First-principles data

Within DFT-HSE06, Rb₂SeBr₆ (Fm3̄m, no. 225) (in the Rb₂SeCl₆ lattice) is found to have a theoretical minimum direct band gap of 2.675 eV.

ZrRuRhZn (Pmmm, no. 47) was studied in DFT-HSE06, where its lowest optical phonon frequency at Γ (imaginary shown as negative) equals 130.6 1/cm.

Pb4CGe3 (P-4m2) (-3% biaxial strain in the (001) plane) was studied in MACE-MPA-0 (machine-learned potential) (remark: without LO-TO splitting), where its maximum zone-center phonon frequency (no LO-TO splitting) equals 347 1/cm.

As measured, FePt (P4/mmm) at ambient pressure has a volume of 13.70 Å³/atom (diffraction). Within DFT-r2SCAN, L10 FePt (P4/mmm, no. 123) (under 3 GPa) is found to have a cell volume per atom of 13.7 Å³ per atom.